Within PBE, a film, in (101̄0) orientation, of NbTaC₂ (around 8 Å in thickness) is found to have a DOS near EF (about ±0.2 eV) of 0.378 states/eV per atom.
Mg_{Ag} in Ta₂AgSb₃ (P4̄m2, No. 115) (1 of 4 replaced) was studied in r2SCAN, where its DOS near EF (about ±0.4 eV) equals 0.453 states/eV per atom.
Within SCAN, Ga_{Si} in HgSiN₂ (R3m, No. 160) (1 of 7 replaced) (remark: doubtful: it includes the strain energy of another functional's geometry) is found to have a ΔE_sub of 0.6 eV.
Within PBE+D3(BJ), a 2D sheet of Mo₂W₂S₅Te₃ (Cm, No. 8) (1L nanosheet) is found to have a cleaving energy of 0.5 J m-2.
Within LDA, the (10-10) surface of TaMoN2 (P-3m1) (4.9 Å film) (remark: doubtful) is found to have a DOS near EF (about ±0.2 eV) of 0.381 states/eV per atom.
spinel In₂MgS₄ was studied in PBE, where its a-axis lattice constant equals 10.88 Å, its ρ equals 3.938 g cm⁻³, its mean nearest-neighbor separation equals 2.535 Å and its mean bond length at the Mg site for 4-fold coordination equals 2.490 Å. Measurements on In2MgS4 (Fd-3m) find a = 10.687 Å (diffraction) and a density of 4.132 g/cm³ (spinel, X-ray density).
the In₄Au (001) surface (Ccce, No. 68) (t_film = 9.6 Å) was studied in PBE+D3(BJ), where its DOS near EF (about ±0.2 eV) equals 0.369 states/eV per atom.
A neutral Ru vacancy in MoRu (P-6m2) (36-atom cell) was studied in PBE, where its average nearest-neighbor outward relaxation at the defect site equals -0.006 Å and its maximum atomic displacement in the host lattice equals 0.053 Å.
Mo_{Nb} (6-fold site) in AlNbTi₂C₂ (P3m1, No. 156) (1 of 8 replaced) was studied in PBE, where its ΔE_sub equals 0.9 eV.
Within PBE, Ba_{Na} in Nb₂LiNaO₆ (R3, No. 146) (1 of 4 replaced) is found to have a calculated largest eigenvalue gap in the neighborhood of the Fermi level of 2.529 eV and a calculated E_LUMO − E_HOMO of 0.000 eV.
cubic perovskite AlLaO₃ was studied in PBEsol, where its mean atomic volume equals 11 Å3/atom. Experiment gives it a volume of 11.11 Å³/atom (diffraction).
the PtReS₂Te₂ (110) surface (Imm2, No. 44) (t_film = 15.3 Å) was studied in PET-MAD-S 1.6 (machine-learned potential), where its surface energy per unit area equals 0.5 J m-2.
the 2H-Ag (112̄0) surface (t_film = 7.3 Å) was studied in LDA, where its work function Φ equals 4.6 eV. Experiment gives Ag (Fm-3m) a work function of 4.7 eV (mean of literature values).
Wᵢ× in MoW₂NbS₈ (P6̄m2, No. 187) (36-atom simulation cell, with respect to the elemental phases) was studied in rVV10 (remark: doubtful: the cells may differ in a second way, such as a distortion that only some of them made, so their differences needn't come from the stated change), where its formation energy E_f equals 3.4 eV.
AlInScN₃ (Cc, No. 9) was studied in PET-OMAD-S (machine-learned potential), where its formation energy from the elements equals -1.1 eV/atom.
Within r2SCAN, Ga₂In₃Sb₅ (Cm, No. 8) is found to have an a-axis lattice constant of 14.95 Å, a b lattice parameter of 4.510 Å and a cell parameter along the c axis of 11.07 Å.
Within PBEsol, Nb₄TaN₅ (P6̄m2, No. 187) is found to have a formation energy from the elements of -1.4 eV/atom.
Va_{Se}× in VSeO₄ (P2₁/c, No. 14) (cell size N_atoms = 48) was studied in optB88-vdW, where its net μ_spin per cell equals 4 μB and its largest atomic spin magnetic moment equals 0.907 μB.
Within PBEsol, the SnPbTe₂ (110) surface (P4/mmm, No. 123) (t_film = 6.4 Å) is found to have an ionisation energy of 4.1 eV.
Within r2SCAN+rVV10, Ga_{Pb} in PbSiGe₂ (P4̄m2, No. 115) (25% Ga doping) is found to have a DOS near EF (about ±0.4 eV) of 0.197 states/eV per atom.
Sb₈SeS₁₁ (Pm, No. 6) was studied in PBE0, where its calculated energy gap equals 2.4 eV.
A neutral Sb-on-Al antisite (site 2 of 2) in GaAl4Sb5 (Cm) (50-atom cell, from the pure elements) was studied in PBEsol, where its formation energy E_f equals 1.6 eV.
In_{Zn} (next to 3 S and 1 Se) in Zn₂SSe (R3m, No. 160) (1 of 14 replaced) was studied in LDA (remark: doubtful: the moment doesn't fit the electron count, so bands are partly filled on this k-mesh), where its net μ_spin per cell equals 0.779 μB and its largest atomic spin magnetic moment equals 0.235 μB.
the NiCoSi₄ (112̄0) surface (R3̄m, No. 166) (t_film = 3.8 Å) was studied in vdW-DF-C09, where its DOS near EF (about ±0.2 eV) equals 0.484 states/eV per atom.